| compound | space group | theory | result | lab value |
|---|---|---|---|---|
| CsSi (cesium monosilicide) | P4_2/nmc, tetragonal | r2SCAN+rVV10 | magnetization M 0.00 μB per atom | - |
| PbO | P4/ncc | HSE06+D3 | calculated VBM–CBM gap 2.30 eV | PbO (tetragonal alpha-PbO (litharge), P4/nmm): band gap 1.8 eV (single crystal, reflectivity) |
| In23BeAg7MgAs16Se16 | P1, triclinic | r²SCAN | ΔE_f -0.48 eV atom⁻¹ | - |
| NbInO3 | P2_1/c, monoclinic | r2SCAN+rVV10 | calculated VBM–CBM gap 0.54 eV | - |